Computed values

Compound  Symmetry  System  Functional  Remark  Result  experiment
CsTlClI (1 1 0) surface  P4mm, No. 99  3.5 Å thin film  PET-MAD-S 1.6 (machine-learned potential)  -  surface energy 0.11 J/m2  -
Ti2NbN3 (0 0 1) surface  I4/mmm, No. 139  12.8 Å thin film  r²SCAN  -  mean distance to the nearest neighbour 2.087 Å; distance between the film's outermost nuclei 10.89 Å; shortest distance between two atoms 2.007 Å  -
ZrTi2TaSi8  Pmm2  -  PBEsol  -  formation energy -0.61 eV/atom  -
TiSSe  -  neutral vacancy on the Se sublattice (V_Se) in a sheet, supercell size: 36 atoms, reference: pure elements  PET-OMat-S (machine-learned potential)  -  formation energy 1.17 eV  -
CoRuCuAl  I-4m2, No. 119  Cu-site Fe (Fe_Cu), on 1 of 8 sublattice sites  PBEsol  doubtful  net spin moment of the cell 12.98 μB  -
Ga4Al4As3Sb5  P1, No. 1  -  r²SCAN  -  computed widest gap near the Fermi level 0.233 eV; computed gap between filled and empty levels 0.233 eV  -
sapphire (Al2O3)  -  (0001) face, 8.7 Å thin film  PBEsol  -  ionization energy 6.67 eV  -
Ta3Nb3C2N  P3, No. 143  -  PBE  -  density of states within about 0.4 eV of the Fermi level 0.363 states/eV per atom  -
cubic CuSe2 (0 0 1) surface  -  12.1 Å thin film  LDA  -  work function 5.13 eV  -
tetragonal Fe2As  P4/nmm  -  PBE  -  density of states within about 0.4 eV of the Fermi level 0.981 states/eV per atom; spin polarisation near the Fermi level -53.69 %; largest spin moment on one atom 2.499 μB  ordered moment 1.28 μB (for Fe, neutron diffraction)
wurtzite CdS (10-10) surface  P6_3mc, No. 186  14.6 Å thin film  revPBE  -  electron affinity 4.48 eV  CdS (P63mc): electron affinity 4.8 eV (single crystal, photoemission)
ferroelectric orthorhombic ZrO2 (1 0 0) surface  -  10.5 Å thin film  LDA  -  ionization energy 7.64 eV  -
LuZrSb (1 0 0) surface  I4/mmm, No. 139  4.3 Å thin film  r²SCAN  doubtful: it includes the strain energy of another functional's geometry  surface energy 1.42 J/m2  -
Ti2SiO6  C2, No. 5  -  PBE  -  density 2.257 g/cm³; mean distance to the nearest neighbour 1.717 Å; lattice constant a 9.409 Å; lattice constant b 5.648 Å; lattice constant c 6.085 Å; β of the conventional cell 90.35 °  -
LiGe  I4_1/a, No. 88  -  PBE  -  density of states within about 0.4 eV of the Fermi level 0.165 states/eV per atom  -
V4Fe4Bi3Sb  P-43m, No. 215  -  SevenNet-0 (machine-learned potential)  -  volume 17.3 Å³/atom  -